CaPb2Bi2 (space group P-3m1) by GGA-PBEsol => volume 34.7 Å³ per atom
CGeSi10 (space group Cm) by GGA-PBE => volume 18.8 Å³ per atom
BaPbGe2O6 (space group P4/mmm) by r2SCAN+rVV10 => volume 11.6 Å³ per atom
YSc2In3N6 (space group P3m1) by GGA-PBEsol => volume 12.4 Å³ per atom
SnGe5 (space group P3m1) by MACE-MPA-0 (machine-learned potential) => volume 25.2 Å³ per atom
ZrTaC2 (space group R-3m) by GGA-PBEsol => volume 11.8 Å³ per atom
B4As3Sb (space group Cm) by PET-MAD-S 1.6 (machine-learned potential) => volume 14.8 Å³ per atom
Be5Pd (space group F-43m), +1% biaxial strain in the (110) plane by GGA-PBE => volume 9.1 Å³ per atom
MnFe6Co (space group I4/mmm) by PET-OMat-S (machine-learned potential) => volume 11.4 Å³ per atom
InB6P2Sb5 (space group R3m) by DFT-LDA => volume 17.6 Å³ per atom
δ-vanadium(III) nitride by r2SCAN+SOC => volume 8.6 Å³ per atom [experimental value: volume 8.82 Å³/atom (293 K, diffraction)]
VSi (space group Amm2), +0.5% uniaxial strain along [001] by GGA-PBE => volume 13.2 Å³ per atom
gallium monophosphide (space group R-3m), (11-20)-plane biaxial strain: +1% by GGA-PBEsol => volume 20.5 Å³ per atom [experimental value: unstrained GaP (F-43m): volume 20.24 Å³/atom (diffraction)]
FeMnPdNi (space group Pmmm) by GGA-PBE => volume 13.2 Å³ per atom
SnGeSSe (space group R3m) by GGA-PBEsol => volume 22.8 Å³ per atom
MnP-type platinum monosilicide, +1.5% strain applied along the [100] axis by MACE-MPA-0 (machine-learned potential) => volume 15.3 Å³ per atom [experimental value: unstrained PtSi (Pnma): volume 14.95 Å³/atom (diffraction)]
ordered Ge1.5Si1.5N4 (space group C2), +1% strain applied along the [100] axis by PET-MAD-S 1.6 (machine-learned potential) => volume 10.4 Å³ per atom
WRu3O8 (space group Cmmm) by MACE-MPA-0 (machine-learned potential) => volume 11.2 Å³ per atom
Ba2HfZrO6 (space group Fm-3m) by GGA-PBEsol => volume 14.4 Å³ per atom
AgScNb2O7 (space group I-4m2), external pressure of 2.5 GPa by GGA-PBE => volume 14.1 Å³ per atom
Ca3Ce3CdPb (space group R-3m) by MACE-MPA-0 (machine-learned potential) => volume 30.7 Å³ per atom
Zn8S7Se (space group P3m1) by PET-OMAD-S (machine-learned potential) => volume 19.6 Å³ per atom
Fe3Co3PtNi5 (space group Pm) by GGA-PBEsol => volume 11.0 Å³ per atom
ScNbSi4 (space group I4/mmm) by GGA-PBE => volume 17.6 Å³ per atom